First-principles data

NbWS2TeSe, sheet by PBEsol+SOC (remark: doubtful) → E_vac − EF 5.65 eV
CaMg, slab cut parallel to the (11-20) plane, t_film ≈ 7 Å, surface ∥ parent {110}_cubic, outermost Ca → Sr by DFT (LDA) → E_vac − EF 2.54 eV
3R graphite (C), nanosheet, 4L by DFT (LDA) (remark: doubtful) → E_vac − EF 4.52 eV [experimental value: C (P63/mmc): work function = 4.8 eV (film, 7 layers, Kelvin probe force microscopy in ultra-high vacuum)]
CaC2-type C2La (110), thickness t = 5.5 Å by DFT-PBEsol → E_vac − EF 2.31 eV
Al2Ni (001) (space group Immm, #71), thickness t = 8.0 Å by DFT-r2SCAN → E_vac − EF 4.16 eV
IrLaSi3 (100) (space group I4mm, #107), thickness t = 8.5 Å by BLYP → E_vac − EF 3.70 eV
L12 Au3Li (111), thickness t = 6.9 Å by RPBE+D3 → E_vac − EF 4.18 eV
MnSb (11-20) (space group P63/mmc, #194), thickness t = 8.0 Å by DFT-PBEsol → E_vac − EF 4.35 eV